Computed values

Crystal  Space group  Case  Functional  Remark  Result  experimental value
MgHg2Cd3S3Te3  P31m  -  HSE06 hybrid DFT  -  calculated band gap 0.81 eV  -
ordered Sr0.5Ca0.5LiSn  P-3m1, trigonal  -  DFT (PBEsol)  -  density of electronic states g(E) within roughly 0.2 eV on either side of the Fermi level 0.548 states/eV per atom; G_Hill 23.46 GPa; modulus of elasticity (Hill average) 56.74 GPa; isotropic Poisson ratio (VRH) 0.209; isotropic aggregate V_P 3.984 km s⁻¹; transverse elastic wave velocity in the polycrystal 2.416 km s⁻¹  -
YZn2Si  Amm2, orthorhombic  -  HSE06 hybrid DFT  doubtful: it includes the strain energy of another functional's geometry  formation energy from the elements -0.40 eV/atom  -
ScMg3AlO6  R3m, rhombohedral  -  rigid-ion Morse (force field)  -  lowest q = 0 optical phonon frequency ν_opt (minus sign if imaginary) 70.35 cm^-1  -
Mo2C  P-31m, trigonal  -  r2SCAN meta-GGA  -  density of electronic states g(E) within roughly 0.2 eV on either side of the Fermi level 0.623 states/eV per atom  -
MnFePdGa  F-43m, cubic  -  MACE-MPA-0 (machine-learned potential)  -  G_Hill 52.70 GPa; modulus of elasticity (Hill average) 140.5 GPa; C11 171.1 GPa; C12 124.4 GPa; C44 90.14 GPa; isotropic Poisson ratio (VRH) 0.333  -
ScNbO4  Pnc2, orthorhombic  -  HISS  -  calculated smallest direct gap 5.829 eV  ScNbO4 (monoclinic wolframite-type, P2/c): band gap 4.8 eV (powder, UV-vis diffuse reflectance)
ZnTl2SnAs4  I-42m  on the lattice of ZnIn2SnAs4  r2SCAN50  -  calculated smallest direct gap 1.636 eV  -
Ba4PC  P2/m  -  r2SCAN meta-GGA  -  average volume per atom 46.1 Å³ per atom  -
stannite Ag2ZnSnS4  -  (001)-plane biaxial strain: +1.5%, cell clamped out of plane  BEEF-vdW  -  lowest q = 0 optical phonon frequency ν_opt (minus sign if imaginary) 43.24 cm^-1  -
NaO  C2/m, monoclinic  -  MGGAC  -  calculated smallest direct gap 3.143 eV  -
HgSb2Te2Cl2  C2/m, monoclinic  -  r2SCAN meta-GGA  -  formation energy from the elements -0.42 eV/atom  -
Ba2SrSnO  P4/mmm, tetragonal  -  HSE06 hybrid DFT  doubtful: it includes the strain energy of another functional's geometry  Ba3SnO–Sr3SnO mixing energy (Pm-3m endmembers as reference) 17.48 meV atom⁻¹  -
Ti3Nb3Al2C4  P-3m1, trigonal  -  DFT (PBEsol)  -  lowest q = 0 optical phonon frequency ν_opt (minus sign if imaginary) 71.34 cm^-1; basal-plane ρ_e-ph at 300 K 22.39 uOhm cm; e-ph resistivity at 300 K (I ∥ c) 230.9 uOhm cm; electron-phonon mass enhancement parameter λ 0.250; conduction-electron mean free path at 300 K 8.997 nm  -
NaAg2InCl6  R3, rhombohedral  -  r2SCAN+D3(BJ)  without LO-TO splitting  highest optical phonon frequency at Γ 279 cm^-1  -
Ta2NbGe2  P4/mbm  -  HSE06 hybrid DFT  -  formation energy from the elements -0.44 eV/atom  -
NbRh2Al3  P4/mmm, tetragonal  -2% isotropic strain within the (001) plane  PET-OMat-S (machine-learned potential)  without LO-TO splitting  highest optical phonon frequency at Γ 376 cm^-1  -
Cu2CdSnSSe3  Cm, monoclinic  +3% [010] uniaxial strain, lateral dimensions fixed  MACE-MPA-0 (machine-learned potential)  -  ΔE vs. the undeformed cell 5.586 meV atom⁻¹; longitudinal stress in uniaxial tension (+) or compression (−) 2.381 GPa  -
Ti4NbCo5  P4/mmm  at 3 GPa  DFT (PBEsol)  -  density of electronic states g(E) within roughly 0.2 eV on either side of the Fermi level 0.988 states/eV per atom; near-E_F spin polarization 11.41 %; largest local magnetic moment (spin contribution) 0.754 Bohr magnetons  -
MnNbVO6  P1, triclinic  -  DFT (PBEsol)  -  largest local magnetic moment (spin contribution) 3.920 Bohr magnetons  -
HfZrSnSe6  P312, trigonal  -  HSE06+D3(BJ)  -  calculated band gap 0.24 eV  -
NiAg5  Cmmm  +1.5% biaxial strain in the (001) plane, other dimensions held  DFT (PBEsol)  without LO-TO splitting  highest optical phonon frequency at Γ 181 cm^-1  -
Ga6Se5S  P3m1  +2.4% uniaxial strain along [1-100]  rVV10  without LO-TO splitting  highest optical phonon frequency at Γ 298 cm^-1  -
ordered K0.5Rb0.5NaCdTe2  C222, orthorhombic  -  AM05  doubtful: it includes the strain energy of another functional's geometry  RbNaCdTe2–KNaCdTe2 mixing energy (I-4m2 endmembers as reference) 0.488 meV atom⁻¹  -